{"compound": "GaCuF6", "space_group": "P321", "method": "DFT (PBE)", "density ρ [g/cm3]": 4.52, "decomposition energy ΔEd (compound minus competing phases) [meV atom⁻¹]": 46, "E_coh [eV per atom]": 3.56}
{"compound": "Ba2IrO5", "space_group": "P4/mmm", "method": "r²SCAN+rVV10", "maximum local magnetic moment [μ_B]": 1.00, "μ0M [T]": 0.00, "lowest energy among non-FM spin configurations, referenced to FM [meV per magnetic atom]": -69}
{"compound": "GaIn3P4", "space_group": "I-42m", "method": "HSE06 hybrid DFT", "computed Eg (direct) [eV]": 1.61, "observed": "In0.75Ga0.25P (P63mc): band gap 1.6 eV (nanostructure, 10 K, photoluminescence assigned to band-to-band emission)"}
{"compound": "BaCuSb", "space_group": "P63/mmc", "method": "r²SCANh", "computed Eg (direct) [eV]": 0.86, "density ρ [g/cm3]": 6.10}
{"compound": "Mo2CrRbO8", "space_group": "P-3", "method": "HSE06 hybrid DFT", "computed Eg [eV]": 4.2}
{"compound": "AgFeCl3", "space_group": "C2221", "method": "r²SCAN+rVV10", "current spin polarization along the optimal direction [%]": 0.0, "largest altermagnetic splitting between spin-up and spin-down bands [eV]": 0.00, "average AM spin splitting [eV]": 0.000, "stabilization energy of the best altermagnetic state over the best non-altermagnetic state [meV per magnetic atom]": -23.5}
{"compound": "Tl2PbCdSe4", "space_group": "I-42m", "method": "r²SCAN+rVV10", "ΔEf [eV per atom]": -0.5}
{"compound": "AuAgLa", "space_group": "Pnma", "method": "r2SCAN meta-GGA", "computed Eg [eV]": 0.0}
{"compound": "OsRa2LiO6", "space_group": "Fm-3m", "method": "r2SCAN meta-GGA", "net magnetization [μB/atom]": 0.1}
{"compound": "RhNbB", "space_group": "P-62m", "method": "r2SCAN meta-GGA", "shear modulus of elasticity [GPa]": 131, "Young's modulus [GPa]": 341}
{"compound": "CoFe3B4", "space_group": "Pm", "method": "DFT (PBE)", "maximum local magnetic moment [μ_B]": 1.40, "μ0M [T]": 0.00, "abs(P(EF)) [%]": 0.0, "lowest energy among non-FM spin configurations, referenced to FM [meV per magnetic atom]": -6}
{"compound": "CdTl2GeS4", "space_group": "I-42m", "method": "r²SCAN+rVV10", "computed Eg [eV]": 1.2}
{"compound": "RuAgF7", "space_group": "Imma", "method": "DFT (PBE)", "ΔEf [eV per atom]": -1.6}
{"compound": "Fe2SrO4", "space_group": "P2/c", "method": "r²SCAN+U", "computed Eg (direct) [eV]": 1.85}
{"compound": "SnLiF3", "space_group": "R-3", "method": "HSE06+D3", "computed Eg [eV]": 3.3}
{"compound": "CrMgLi2Cs2Te4", "space_group": "C2/m", "method": "r2SCAN meta-GGA", "computed Eg (direct) [eV]": 0.09}
{"compound": "NaGaO2 (sodium gallate)", "space_group": "Fd-3m", "method": "r2SCAN meta-GGA", "net magnetization [μB/atom]": 0.0}
{"compound": "K2CrMoO2F4", "space_group": "C2/m", "method": "DFT (PBE)", "density ρ [g/cm3]": 3.72, "decomposition energy ΔEd (compound minus competing phases) [meV atom⁻¹]": 270, "E_coh [eV per atom]": 4.52}
{"compound": "LuK3Cl6", "space_group": "P-31c", "method": "DFT (PBE)", "volume [Å³/atom]": 35}
{"compound": "ZnPt7Si", "space_group": "Amm2", "method": "r2SCAN meta-GGA", "net magnetization [μB/atom]": 0.0}
{"compound": "TiLaRbO4", "space_group": "P4/nmm", "method": "r2SCAN meta-GGA", "ΔEf [eV per atom]": -3.2}
{"compound": "SrCsSb", "space_group": "P4/nmm", "method": "DFT (PBE)", "density ρ [g/cm3]": 3.87, "E_coh [eV per atom]": 2.48}
{"compound": "Li5SeBr3", "space_group": "P3m1", "method": "DFT (PBE)", "volume [Å³/atom]": 23}
{"compound": "CrS (chromium(II) sulfide)", "space_group": "P4_2/mmc", "method": "r²SCAN+rVV10", "computed Eg [eV]": 1.4}